tetragonal magnesium hexafluorozirconate (P4/mmm), +2.4% biaxial strain in the (001) plane, other dimensions held; OFR2; theoretical E_g: 0.00 eV
2H-tungsten disulfide, +1.2% shear strain between [1-100] and [0001]; LDA; theoretical E_g: 1.03 eV; vs expt.: WS2 (layered van der Waals crystal, P63/mmc): band gap 1.4 eV (300 K, ionic liquid-gated ambipolar transistor transfer curves)
Li8TiSnO8 (Amm2); HSE06; theoretical E_g: 5.29 eV
rhombohedral Cs4HgP2 (R-3m); LDA; theoretical E_g: 0.56 eV